{"formula": "Sn2Hg3Rb2F12", "sg": "C2/m, monoclinic", "xc": "r²SCAN+rVV10", "theoretical Kane parameter E_p for the transition across the lowest direct bandgap [eV]": 2.65}
{"formula": "CaLiSb", "sg": "Pnma, orthorhombic", "xc": "DD-RSH-CAM with spin-orbit coupling", "theoretical band gap [eV]": 1.11}
{"formula": "Re2TcSi2", "sg": "I4/mmm", "xc": "r²SCAN", "net magnetic moment μ [Bohr magnetons per atom]": 0.00}
{"formula": "RuMo2B2", "sg": "P4/mbm, tetragonal", "xc": "r²SCAN", "volume [Å^3/atom]": 11.0}
{"formula": "bismuth magnesium titanate (Bi2MgTiO6)", "sg": "R3, rhombohedral", "xc": "HSE06", "remark": "without LO-TO splitting", "ω_max(Γ) [cm⁻¹]": 720}
{"formula": "ZnSrOSe", "sg": "P63mc, hexagonal", "xc": "r²SCAN, for one domain at 0 K", "absolute c-axis piezoelectric strain coefficient d_33 [pC/N]": 5.7}
{"formula": "InSiHS", "sg": "Pmn21, orthorhombic", "xc": "r²SCAN+rVV10", "net magnetic moment μ [Bohr magnetons per atom]": 0.00}
{"formula": "BeCuLiSe2", "sg": "P-4m2, tetragonal", "xc": "r²SCAN", "volume [Å^3/atom]": 16.5}
{"formula": "SrH", "sg": "P-3m1", "xc": "phonons alone in PBEsol, at 300 K", "electron MFP at 300 K [nm]": 10.4}
{"formula": "InSiTe3", "sg": "R-3, rhombohedral", "case": "gap: HSE06, wavelength: 589, thickness: 50", "xc": "r²SCAN+rVV10 with independent particles and HSE06's gap, at long wavelengths", "independent-particle refractive index in the long-wavelength limit": 3.30, "IPA birefringence Δn(0) in the static limit": 0.343}
{"formula": "ThLa2O4Te", "sg": "P4/mmm, tetragonal", "xc": "a calculation of effective masses (r²SCAN on HSE06's structure, without spin-orbit coupling)", "lowest hole effective mass in any crystal direction [m0]": 0.45, "maximum eigenvalue of the hole effective-mass tensor [m0]": 20.61, "energy separation to the next band at the valence band maximum [eV]": 1.52, "minimum CB to CB+1 separation ΔE_min around the CBM [eV]": 0.32, "smallest separation ΔE_min to the next band for near-edge hole states [eV]": 0.00, "energy of the lowest opposite-spin conduction state above the conduction band minimum [eV]": 0.00}
{"formula": "NaZrS2", "sg": "R-3m", "xc": "r²SCAN+rVV10", "formation enthalpy [eV/atom]": -1.76}
{"formula": "CdLiBSe3", "sg": "Cc, monoclinic", "xc": "an optimally tuned hybrid (PBE-based)", "optimally tuned α_SR [%]": 35.3, "spread of the Wannier function used for tuning [Å²]": 2.42}
{"formula": "norsethite barium magnesium carbonate", "sg": "R-3c, rhombohedral", "observed": "formation enthalpy = -2351 kJ/mol (298.15 K, temperature dependence of the solubility product)", "xc": "r²SCAN", "formation enthalpy [eV/atom]": -2.33}
{"formula": "BiSnSr", "sg": "Cmcm, orthorhombic", "xc": "the learned potential PET-MAD, at its own relaxed structure and not DFT's", "equilibrium volume predicted by a machine-learned interatomic potential [Å^3/atom]": 34.10, "E_f (MLIP energies, MLIP-relaxed geometries) [eV/atom]": -0.594, "ML-potential decomposition energy (negative if stable, all structures relaxed with the same potential) [meV atom⁻¹]": 98}
{"formula": "PbSr3S4", "sg": "P4/mmm, tetragonal", "xc": "r²SCAN", "remark": "or more", "largest principal value of the conduction-band effective mass tensor [m0]": 50}